Simulation summary

| Formula | Symmetry | measured | Functional | Mean atomic volume [Å3/atom] |
|---|---|---|---|---|
| MnCoRuAl | F-43m | - | r2SCAN | 13 |
| Fe4Rh2Ir3 | C2/m | - | r2SCAN | 13 |
| TbV4Fe8 | I4/mmm | - | r2SCAN | 14 |
| C16H12Cl2CoN8 | P-1 | volume = 11.70 Å³/atom (295 K, diffraction) | r2SCAN+rVV10 | 11 |
| HfTiCAs | P-6m2 | - | r2SCAN | 15 |
| V2NiPt9 | P4/mmm | - | r2SCAN | 15 |
| Sc4PdZn | P4/mmm | - | r2SCAN | 20 |
| Ta2Nb5Pd2 | P-1 | - | r2SCAN | 17 |
| Na2BaInF8 | P2/m | - | r2SCAN | 16 |
| C10H14O3 | P21 | - | r2SCAN+rVV10 | 8 |
| BaCu | R-3m | - | r2SCAN+rVV10 | 35 |
| NaBiCrMoO8 | I-4 | - | r2SCAN | 13 |
| FrPb(CO3)F | P-6m2 | - | r2SCAN | 19 |
| CaGa3Ge | Cm | - | r2SCAN | 21 |
| Na2PtTe2 | Cmc21 | - | r2SCAN+rVV10 | 27 |
| SmNi2Ge2 | I4/mmm | - | r2SCAN | 16 |